Simulation summary

Task: estimate the HSE06 result for Ge2Si3 (space group P63/mmc).
Answer: D(E) averaged from about 0.2 eV below to about 0.2 eV above EF 0.302 states/eV per atom

As measured, Ga3P2Sb (alloy, F-43m) has a band gap of 1.65 eV (film).
Q: What does HSE06 give for Ga3P2Sb (space group Cm)?
A: The calculated band-gap energy is 0.63 eV.